compound  symmetry  case  theory  remark  result  expt.
MnFe₆  No. 12  ε_[010] = +2%, uniaxial  DFT-r2SCAN  not the ground state; doubtful: it relaxed to a cell whose proportions differ from the given one's by over 8%  net moment 2.90 μB/atom  -
Fe2O3  Ia-3  -  PBEsol+SOC  -  density of states within about 0.4 eV of the Fermi level 1.238 states/eV per atom; largest spin moment on one atom 3.625 μB; largest orbital moment on one atom, in size 0.121 μB  ordered moment 3.65 μB (for Fe, 10 K, neutron powder diffraction)
B20 CrGe  P213  +1.5% uniaxial strain along [111]  DFT-r2SCAN  -  net moment 0.99 μB/atom  -
LaY₂Sc₃O₉  No. 8  fixed LaY₂Lu₃O₉ cell  PBE0  -  calculated smallest direct gap 5.581 eV  -
Sc₄Ag₄Te₇Se  No. 160  -  r2SCANh  -  calculated band gap 1.21 eV  -
half-Heusler TiPtGe  F-43m  -  PBEsol+DMFT  -  largest lasting moment of a d shell in the paramagnet 0.023 μB; largest instantaneous moment of a d shell 1.573 μB  -
MnFe2Ni  P4/mmm  -  OFR2  doubtful  density of states within about 0.2 eV of the Fermi level 0.914 states/eV per atom; mean Fermi velocity 3.378 10⁵ m/s; spin polarisation near the Fermi level 16.92 %; largest spin moment on one atom 2.102 μB  -
MnCo₇  No. 187  -  DFT-r2SCAN  -  net moment 2.00 μB/atom  -
wurtzite MgTe  -  +3.6% [11̄00]/[112̄0] shear strain  HSE03  -  mean electron mass 0.18 m_e  -
La₂P  No. 139  biaxially strained by -0.75% in the (001) plane  SevenNet-0 (machine-learned potential)  -  energy relative to the unstrained cell 0.621 meV/atom; mean in-plane stress, positive in tension -0.472 GPa  -
Y₈Pd  No. 189  -  DFT-PBEsol  -  density of states within about 0.2 eV of the Fermi level 1.279 states/eV per atom  -
Pt₄GeTe₅  No. 166  -  DFT-r2SCAN  -  density of states within about 0.2 eV of the Fermi level 0.419 states/eV per atom; shear modulus (Hill average) 43.57 GPa; Young's modulus (Hill average) 114.9 GPa; elastic constant C11 162.9 GPa; elastic constant C12 66.78 GPa; elastic constant C13 88.45 GPa  -
Cu2CdSnO4  Imm2  -  SevenNet-0 (machine-learned potential)  not the ground state; without LO-TO splitting  top optical phonon 507 cm-1  -
LuNi₆Se₈  No. 225  -  DFT-PBEsol  -  density 5.529 g/cm³; mean distance to the nearest neighbour 2.350 Å; lattice constant a 11.17 Å; mean distance from the Ni site to its 4 nearest neighbours 2.317 Å  -
B₇N₂P₃As₂  No. 160  -  PET-OMAD-S (machine-learned potential)  -  volume 10.5 Å³/atom  -
NiPt₃Si₈  No. 221  biaxially strained by +2.4% in the (110) plane  DFT-r2SCAN  -  volume 15.6 Å³/atom  -